DFT results

GGA-PBEsol predicts that monoclinic Co2Pt3Fe2 (space group C2/m) has a DOS within ~0.2 eV of E_F of 1.013 states/eV per atom, an electron spin polarization in an energy window around E_F of -54.68 % and a highest spin moment of any atom of 2.795 μ_B.
r2SCAN meta-GGA gives Mg3P2O8 (space group Cmce) (-1% biaxial strain in the (001) plane) an average volume per atom of 10 Å3/atom. When unstrained Mg3P2O8 (P21/c) is measured, the volume is 12.24 Å³/atom (296 K, diffraction).